Within GGA-PBEsol, Ca3VS4 [Pm-3m] is found to have a v_L (polycrystal) of 6.513 km/s, a polycrystalline shear wave velocity of 3.890 km/s and a Debye characteristic temperature from elastic data of 468.9 K. the cadmium gallium sulfide CdGa2S4 [No. 227] was studied in PET-MAD-S 1.6+D3(BJ) (machine-learned potential), where its v_L (polycrystal) equals 5.163 km/s, its polycrystalline shear wave velocity equals 2.429 km/s and its Debye characteristic temperature from elastic data equals 300.7 K. Experimentally, CdGa2S4 (phase not stated) has a Debye temperature of 373 K (80 K, calorimetric, effective value from heat capacity at the stated temperature). Within SevenNet-0 (machine-learned potential), rock-salt RbF [Fm-3m] is found to have a v_L (polycrystal) of 3.374 km/s, a polycrystalline shear wave velocity of 1.847 km/s and a Debye characteristic temperature from elastic data of 214.1 K. In the lab, it shows a longitudinal speed of sound of 3.42 km/s (rock salt, polycrystal), a transverse speed of sound of 1.828 km/s (rock salt, 295 K, Hill average of single-crystal constants, ultrasonic pulse) and a Debye temperature of 212 K (NaCl structure, 298 K, from elastic constants). CoTi intermetallic [No. 221] (using the CoFe cell parameters) was studied in EAM (force field), where its v_L (polycrystal) equals 7.734 km/s, its polycrystalline shear wave velocity equals 3.362 km/s and its Debye characteristic temperature from elastic data equals 502.8 K. In experiments on unstrained CoTi (Pm-3m), the Debye temperature is 400 K (from elastic constants, quoted from Siethoff). Within PET-OMat-S (machine-learned potential), the iridium zinc nitride Ir3ZnN [No. 221] is found to have a v_L (polycrystal) of 4.481 km/s, a polycrystalline shear wave velocity of 1.980 km/s and a Debye characteristic temperature from elastic data of 278.8 K. Within r²SCAN+SOC, MoO3 [Pm-3m] is found to have a v_L (polycrystal) of 9.487 km/s, a polycrystalline shear wave velocity of 5.290 km/s and a Debye characteristic temperature from elastic data of 734.5 K. Experiment gives MoO3 (Pnma) a Debye temperature of 340 K (calorimetric, specific heat). Within rigid-ion Morse (force field), ZrSiO4 [No. 216] is found to have a v_L (polycrystal) of 7.914 km/s, a polycrystalline shear wave velocity of 2.949 km/s and a Debye characteristic temperature from elastic data of 343.6 K. Measurements on ZrSiO4 (zircon, I41/amd) find a transverse speed of sound of 4.828 km/s (single crystal, 298 K, Hill average from single-crystal elastic constants, ultrasonic pulse) and a Debye temperature of 725 K (from elastic constants). Measurements on ZrSiO4 (zircon, metamict) find a longitudinal speed of sound of 8.308 km/s (single crystal, 298 K, metamict (radiation-damaged), Hill average from single-crystal elastic constants, ultrasonic pulse). GaAl2AsSb2 [Cm] was studied in GGA-PBEsol, where its v_L (polycrystal) equals 4.723 km/s, its polycrystalline shear wave velocity equals 2.675 km/s and its Debye characteristic temperature from elastic data equals 296.1 K. Within PET-MAD-S 1.6 (machine-learned potential), PdCd3 intermetallic [No. 221] (using the ZrCd3 cell parameters) is found to have a v_L (polycrystal) of 2.715 km/s, a polycrystalline shear wave velocity of 1.165 km/s and a Debye characteristic temperature from elastic data of 142.0 K. Within GGA-PBEsol, the zinc telluride ZnTe [No. 216] (remark: doubtful) is found to have a v_L (polycrystal) of 3.868 km/s, a polycrystalline shear wave velocity of 2.047 km/s and a Debye characteristic temperature from elastic data of 224.7 K. When it is measured, the longitudinal speed of sound is 3.8 km/s (298 K) and the Debye temperature is 223 K (zincblende, from elastic constants, low-temperature limit). Au [Fm-3m] was studied in SevenNet-0 (machine-learned potential), where its v_L (polycrystal) equals 2.840 km/s, its polycrystalline shear wave velocity equals 0.665 km/s and its Debye characteristic temperature from elastic data equals 86.04 K. When Au (Fm-3m) is measured, the longitudinal speed of sound is 3240 m/s (293 K, hard-drawn), the transverse speed of sound is 1.2 km/s (polycrystal, 295 K) and the Debye temperature is 165 K (fcc). Within PET-OMat-S (machine-learned potential), antiperovskite Sc3AlC [No. 221] (using the Sc3GaC cell parameters) is found to have a v_L (polycrystal) of 8.195 km/s, a polycrystalline shear wave velocity of 5.102 km/s and a Debye characteristic temperature from elastic data of 638.4 K. Within MACE-MPA-0 (machine-learned potential), rock salt TiN [No. 225] is found to have a v_L (polycrystal) of 9.246 km/s, a polycrystalline shear wave velocity of 5.514 km/s and a Debye characteristic temperature from elastic data of 857.1 K. As measured, it has a longitudinal speed of sound of 9.4 km/s (Brillouin scattering), a transverse speed of sound of 5.72 km/s (Brillouin scattering) and a Debye temperature of 636 K (B1, calorimetric, computed per mole of metal atoms, not per mole of all atoms, low-temperature specific heat). Within GGA-PBE, SnGe7 [P-43m] (on the lattice of SnSi7) is found to have a v_L (polycrystal) of 5.172 km/s, a polycrystalline shear wave velocity of 2.696 km/s and a Debye characteristic temperature from elastic data of 320.0 K. Within GGA-PBE, zinc blende HgSe is found to have a v_L (polycrystal) of 2.856 km/s, a polycrystalline shear wave velocity of 1.351 km/s and a Debye characteristic temperature from elastic data of 144.2 K. In experiments on it, the Debye temperature is 151 K (zincblende, from elastic constants, low-temperature limit). the vanadium ruthenium antimonide VRuSb [No. 216] (using the NbRuSb cell parameters) was studied in r²SCAN+SOC, where its v_L (polycrystal) equals 4.807 km/s, its polycrystalline shear wave velocity equals 2.374 km/s and its Debye characteristic temperature from elastic data equals 294.8 K. Within MACE-MPA-0 (machine-learned potential), Ni3Au [Pm-3m] is found to have a v_L (polycrystal) of 4.738 km/s, a polycrystalline shear wave velocity of 2.490 km/s and a Debye characteristic temperature from elastic data of 355.6 K. Within rVV10, rock salt ScN is found to have a v_L (polycrystal) of 9.799 km/s, a polycrystalline shear wave velocity of 6.062 km/s and a Debye characteristic temperature from elastic data of 879.1 K. When it is measured, the Debye temperature is 721 K. B2 YRh was studied in PET-OMAD-S (machine-learned potential), where its v_L (polycrystal) equals 4.297 km/s, its polycrystalline shear wave velocity equals 1.953 km/s and its Debye characteristic temperature from elastic data equals 244.3 K. the lutetium bismuth phosphide Lu4Bi3P [No. 221] was studied in GGA-PBEsol (remark: doubtful), where its v_L (polycrystal) equals 3.471 km/s, its polycrystalline shear wave velocity equals 2.042 km/s and its Debye characteristic temperature from elastic data equals 225.3 K. zinc-blende GaSb [F-43m] (on the lattice of AlSb) was studied in GGA-PBE, where its v_L (polycrystal) equals 3.915 km/s, its polycrystalline shear wave velocity equals 2.316 km/s and its Debye characteristic temperature from elastic data equals 245.1 K. In experiments on unstrained GaSb (F-43m), the longitudinal speed of sound is 4.26 km/s (298 K), the transverse speed of sound is 2.52 km/s and the Debye temperature is 266 K. Within GGA-PBEsol, rock salt AlN is found to have a v_L (polycrystal) of 11.75 km/s, a polycrystalline shear wave velocity of 7.452 km/s and a Debye characteristic temperature from elastic data of 1206 K. In experiments on AlN (P63mc), the longitudinal speed of sound is 10.7 km/s (ceramic, density 3.23 g/cm3) and the transverse speed of sound is 6.4 km/s (from the single-crystal elastic constants). In experiments on AlN (wurtzite, P63mc), the Debye temperature is 950 K (0 K, calorimetric). Within CHGNet 0.3.0 (machine-learned potential), Cu [No. 225] is found to have a v_L (polycrystal) of 4.877 km/s, a polycrystalline shear wave velocity of 1.867 km/s and a Debye characteristic temperature from elastic data of 276.7 K. Measurements on it find a longitudinal speed of sound of 5.01 km/s (298 K), a transverse speed of sound of 2325 m/s (293 K) and a Debye temperature of 343 K (fcc). Sr6N2BiAs [No. 225] was studied in PET-OMAD-S (machine-learned potential), where its v_L (polycrystal) equals 4.344 km/s, its polycrystalline shear wave velocity equals 2.856 km/s and its Debye characteristic temperature from elastic data equals 311.8 K. rock salt GeSe [No. 225] was studied in r²SCAN, where its v_L (polycrystal) equals 4.754 km/s, its polycrystalline shear wave velocity equals 2.926 km/s and its Debye characteristic temperature from elastic data equals 342.2 K. Within PET-OMat-S (machine-learned potential), TaMnCoAl intermetallic [No. 216] is found to have a v_L (polycrystal) of 6.052 km/s, a polycrystalline shear wave velocity of 3.506 km/s and a Debye characteristic temperature from elastic data of 491.7 K. Within GGA-PBEsol, ordered Mg0.75Zn0.25S [No. 221] is found to have a v_L (polycrystal) of 6.904 km/s, a polycrystalline shear wave velocity of 4.075 km/s and a Debye characteristic temperature from elastic data of 522.9 K. Within SevenNet-l3i5 (machine-learned potential), rock salt LaS [No. 225] is found to have a v_L (polycrystal) of 4.689 km/s, a polycrystalline shear wave velocity of 2.301 km/s and a Debye characteristic temperature from elastic data of 261.8 K. Experiment gives it a Debye temperature of 276 K (NaCl type, calorimetric, from specific heat at helium temperatures). Within SevenNet-l3i5 (machine-learned potential), L12 TiPd3 [Pm-3m] is found to have a v_L (polycrystal) of 4.977 km/s, a polycrystalline shear wave velocity of 2.417 km/s and a Debye characteristic temperature from elastic data of 326.6 K. half-Heusler LiZnAs [F-43m] was studied in MACE-MPA-0 (machine-learned potential), where its v_L (polycrystal) equals 4.766 km/s, its polycrystalline shear wave velocity equals 2.667 km/s and its Debye characteristic temperature from elastic data equals 337.9 K. cubic Mg2Si was studied in MACE-MPA-0 (machine-learned potential), where its v_L (polycrystal) equals 6.834 km/s, its polycrystalline shear wave velocity equals 4.045 km/s and its Debye characteristic temperature from elastic data equals 481.5 K. In experiments on it, the Debye temperature is 570 K (from elastic constants, resonant ultrasound). Within GGA-PBEsol, antifluorite Mg2Pb (using the Mg2Sn cell parameters) is found to have a v_L (polycrystal) of 3.856 km/s, a polycrystalline shear wave velocity of 2.198 km/s and a Debye characteristic temperature from elastic data of 247.2 K. Experiment gives unstrained Mg2Pb (Fm-3m) a Debye temperature of 275 K (from elastic constants, from measured elastic constants).